Computed values

Compound & Symmetry & Case & Method & Calculated Eg [eV] & observed \\
\hline
BaFGeSc & P4/nmm, no. 129 & - & DD-r2SCANH & 1.62 & - \\
As4B3Ga3Sb2 & P3m1, no. 156 & - & HISS+SOC & 0.00 & - \\
GeSi3 & I-42d, no. 122 & - & LC-ωPBE & 5.19 & - \\
As3ScTe6 & R3m, no. 160 & - & DD-r2SCANH & 0.71 & - \\
Pb2Se2TeZn & P-3m1, no. 164 & on the lattice of Pb2CdSe2Te & HSE06 & 0.49 & - \\
AlInO3 & R-3, no. 148 & on the lattice of GaAlO3 & B1WC & 5.23 & - \\
CuH6IrK2 & P-3m1, no. 164 & +1% biaxial strain in the (0001) plane, other dimensions held & DD-r2SCANH & 4.53 & - \\
ZnIn2Te2Se2 & C2 & - & PBE0 & 2.13 & - \\
rutile tin dioxide & - & +3% shear strain between [001] and [110] & HSE06 & 2.79 & unstrained SnO2 (P42/mnm): band gap = 3.6 eV (bulk) \\
Bi2Sr2Zn & Cmc21, no. 36 & - & r2SCAN & 0.27 & - \\
CaMgO2Rh2 & Fmmm, no. 69 & - & MS-PBEl & 0.00 & - \\
SrCaCo4Ge4 & Cmmm & - & HSEsol & 0.00 & - \\
AlGa2N3 & Imm2, no. 44 & - & vdW-DF-cx & 2.57 & AlGa2N3 (alloy, P63mc): band gap = 4.09 eV (film, photoluminescence peak) \\
Pb3Se3SnTe & R3m, no. 160 & - & HSE06 & 0.68 & - \\
MnCoNiIn & F-43m & - & HSE06 & 0.00 & - \\
CoNi2Pd & R3m, no. 160 & - & PBEsol+DMFT & 0.00 & - \\
CdHgZn3Te5 & R3m & - & rev-vdW-DF2+U & 0.35 & - \\
LaNiAl & P4/nmm & - & HISS & 0.00 & LaNiAl (phase not stated): band gap = 0 eV (a metal, no gap) \\
scandium niobate & C2/m, no. 12 & - & PBEsol & 3.23 & ScNbO4 (monoclinic wolframite-type, P2/c): band gap = 4.8 eV (powder, UV-vis diffuse reflectance) \\
SnTaV & Imma, no. 74 & on the lattice of TaVAl & PBEsol & 0.00 & - \\
In3Al3Sb2As4 & P3m1 & - & B1WC & 1.00 & - \\
cesium aluminate & I41/amd, no. 141 & - & HSE06 & 6.13 & - \\
hexabromodisilane & R-3, no. 148 & at 1 GPa & GW (G₀W₀@HSE06) & 6.95 & - \\
Sr2Zn2In2Al3Ga & C2 & on the lattice of Sr2Zn2In2Cd3Ga & HSE06 & 0.00 & - \\
CdI2-type hafnium disulfide & - & +2% uniaxial strain along [1-100] & rev-vdW-DF2 & 0.91 & unstrained HfS2 (P-3m1): band gap = 1.9 eV \\
CInLuTi2 & P4/mmm, no. 123 & - & HSE06 & 0.00 & - \\
Cl6LiRbSn & P312, no. 149 & -1.6% biaxial strain in the (0001) plane & mBJ & 4.45 & - \\
SrCaO4 & C2 & - & MVS & 3.56 & - \\
CuSbZn & Cmcm, no. 63 & on the lattice of CuZnBi & HISS+SOC & 0.00 & - \\
Au2Cs3I & Immm, no. 71 & -3% uniaxial strain along [001], other dimensions held & LDA & 2.67 & - \\
Ge2Pb2STe3 & R3m, no. 160 & +2.4% biaxial strain in the (0001) plane & RS-DDH & 1.01 & - \\
C54-titanium disilicide & - & +2.4% uniaxial strain along [001], other dimensions held & SCAN+rVV10 & 0.00 & unstrained TiSi2 (Fddd): band gap = 0 eV (a metal, no gap) \\